| formula | space group | system | measured | functional | remark | result |
|---|---|---|---|---|---|---|
| NaMgSbCl6 | P312 | - | - | DFT (PBEsol) | - | calculated minimum direct band gap 3.212 eV |
| Ba2TiSnS6 | P4mm | (001) in-plane biaxial strain of -0.8% | - | HSE12s | - | calculated minimum direct band gap 0.656 eV |
| KBa2O6I | R-3 | under uniaxial strain of +0.8% in the [11-20] direction | - | HSE06 hybrid DFT | doubtful: the cells may differ in a second way, such as a distortion that only some of them made, so their differences needn't come from the stated change | calculated minimum direct band gap 5.160 eV; E(ε) − E(0) -0.202 meV atom⁻¹; stress along the uniaxial loading direction (positive for tension) 0.305 GPa |
| Ba2BiI | R-3m | - | - | evGW0@r2SCAN | - | calculated minimum direct band gap 1.950 eV |
| Cu2ZnSiS4 | Pc | -4.5% biaxial strain in the (001) plane, other dimensions held | unstrained Cu2ZnSiS4 (wurtz-stannite, Pmn21): smallest direct gap = 3.39 eV (single crystal, E perpendicular to c, extrapolated to 0 K, piezoreflectance) | GW (G0W0@r2SCAN) | - | calculated minimum direct band gap 2.888 eV |
| C22H12S4 | P-1 | at p = 3 GPa | - | HSE06+D3 | - | calculated minimum direct band gap 2.192 eV |
| red oxygen (O) | - | at p = 6 GPa | - | CAM-B3LYP | - | calculated minimum direct band gap 4.619 eV |
| C5H5Br2N | Pca2_1 | at p = 6 GPa | - | optB86b-vdW | - | calculated minimum direct band gap 1.792 eV |
| SrCaMgPAs | Cmc21 | +2.4% biaxial strain in the (100) plane | - | HSE06 hybrid DFT | - | calculated minimum direct band gap 2.043 eV; E(ε) − E(0) 7.677 meV atom⁻¹; half-trace of the in-plane stress tensor (compression negative) 1.997 GPa |
| Hg2Cd3S5 | R3m | - | - | HSE06 hybrid DFT | - | calculated minimum direct band gap 1.247 eV |
| beta-CuCNS | R3m | under uniaxial strain of -1.6% in the [11-20] direction | CuCNS (rhombohedral beta-CuCNS, R3m): smallest direct gap = 3.84 eV (film, UV-vis absorption) | DSH | - | calculated minimum direct band gap 4.821 eV |
| La3LuSc2O9 | P3m1 | (0001) in-plane biaxial strain of -3% | - | B3PW91 | - | calculated minimum direct band gap 4.931 eV |